First-principles data

trigonal Pb2SnS2Se(11-20) surface [P3m1], 6.4 Å thick film by PBE -> specific surface energy 0.38 J m-2
WMo4 [I4/m], (110) surface, 9.9 Å film by LDA -> WF 4.17 eV
InAlSb2 [R3m], (11-20) surface, 9.1 Å film by LDA (remark: doubtful: it includes the strain energy of another functional's geometry) -> specific surface energy 0.60 J m-2
monoclinic Hf2ZrWC4(010) surface [C2/m], 4.8 Å thick film by PBEsol -> specific surface energy 3.52 J m-2
tetragonal Ni3Fe [I4/mmm] by PBEsol -> formation energy per atom -0.07 eV per atom
AlCu [R-3m], neutral Cu vacancy, 32-atom cell by PBEsol -> mean radial displacement of the defect's first coordination shell (positive outward) 0.005 angstrom, maximum host-atom displacement 0.051 angstrom
monoclinic Bi3SbSeTe5(010) surface [Cm], 4.3 Å thick film by PET-MAD-S 1.6 (machine-learned potential) -> specific surface energy 0.22 J m-2
tetragonal CaNiGeH [P4/nmm] by PBEsol -> mean atomic volume 14.7 A^3/atom; vs experiment: volume 15.56 Å³/atom (diffraction)